Formula, Space group, Case, Method, Remark, Mean atomic volume [Å³/atom], measured
Sc2Co4BCSi2, Amm2, -, r2SCAN, -, 11.3, -
CsNaLiTaS4, I-4, at 3 GPa, vdW-DF3-opt2, -, 24.6, -
NiAu3Al8, "Pm-3m, No. 221", -, optB88-vdW, -, 18.0, -
Mg4RhCu3, "P4/mmm, No. 123", -, PET-MAD-S 1.6 (machine-learned potential), -, 14.9, -
Zr5Zn, P-62m, -, HSE06, -, 22.0, -
wurtzite Si0.5Ge0.5, "P63mc, No. 186", at a pressure of 1.5 GPa, GFN1-xTB (tight binding), -, 22.7, -
Mn2GeSe4, "Cmmm, No. 65", -, r2SCAN, not the ground state, 21.8, Mn2GeSe4 (Pnma): volume 23.35 Å³/atom (diffraction)
Ir3Mg, "Cmmm, No. 65", -, r²SCAN+SOC, -, 14.4, -